Simulation summary

At the PBE0@PBE level, monoclinic MgZn₃O₄ (space group Cm) (ε_biax = +4.5% in the (001) plane, all other strains zero) shows a computed smallest valence-to-conduction band gap at the same k-point of 3.352 eV. Measurements on MgZn3O4 (alloy, P63mc) find a band gap of 3.83 eV (film, optical absorption). According to GW (G0W0@PBE), hexagonal AlN (aluminum nitride) (space group P6₃/mmc) (starting model isostructural with NiAs) has a computed smallest valence-to-conduction band gap at the same k-point of 6.232 eV. Measurements on AlN (F-43m) find a smallest direct gap of 5.93 eV (film, spectroscopic ellipsometry). According to hybrid DFT (HSE06), trigonal GeSe₂ (germanium diselenide) (space group P3₂21) has a computed smallest valence-to-conduction band gap at the same k-point of 1.905 eV. Measurements on GeSe2 (P21/c) find a band gap of 2.5 eV (crystalline). At the PBE+D3(BJ) level, orthorhombic AgAuClI (space group Pmm2) shows a computed smallest valence-to-conduction band gap at the same k-point of 0.174 eV. At the PBEsol0 level, hexagonal diamond silicon (space group P6₃/mmc) shows a computed smallest valence-to-conduction band gap at the same k-point of 2.356 eV. When Si (diamond, Fd-3m) is measured, the smallest direct gap is 3.35 eV (0 K, at zone centre). At the DFT (r2SCAN) level, NiAs-type manganese(II) selenide shows a computed smallest valence-to-conduction band gap at the same k-point of 1.641 eV. When MnSe (F-43m) is measured, the band gap is 3.4 eV (film). At the HSE06@PBE level, rhombohedral Zr₂GeSiO₈ (space group R3m) (under an applied pressure of 3 GPa) shows a computed smallest valence-to-conduction band gap at the same k-point of 6.317 eV. At the DFT (LDA) level, tetragonal BaS₂ (barium disulfide) (space group I4/mmm) shows a computed smallest valence-to-conduction band gap at the same k-point of 1.042 eV. According to HSE06@PBE, h-boron nitride (space group P6₃/mmc) (uniaxial strain ∥ [11̄00]: +2.4%) has a computed smallest valence-to-conduction band gap at the same k-point of 4.745 eV. In experiments on BN (hexagonal (layered), P63/mmc), the smallest direct gap is 6.42 eV (film, 300 K, photocurrent excitation spectroscopy). At the revPBE level, hexagonal MgTe (magnesium telluride) (space group P6₃/mmc) (under an applied pressure of 6 GPa) shows a computed smallest valence-to-conduction band gap at the same k-point of 0.814 eV. In the lab, MgTe (F-43m) at ambient pressure shows a band gap of 3.5 eV (quoted in the Experimental column of Table 1). At the hybrid DFT (HSE06) level, a 2D form of MoS₂ (molybdenum disulphide) shows a computed smallest valence-to-conduction band gap at the same k-point of 2.393 eV. At the HSE06@PBE level, orthorhombic Mg₂Zn₃O₅ (space group Imm2) (-2.25% (001) biaxial strain) shows a computed smallest valence-to-conduction band gap at the same k-point of 3.380 eV. When Zn0.6Mg0.4O (alloy, wurtzite, P63mc) is measured, the optical gap is 4.35 eV (film, 298 K, approximate, excitonic absorption edge, barrier layers, optical transmittance).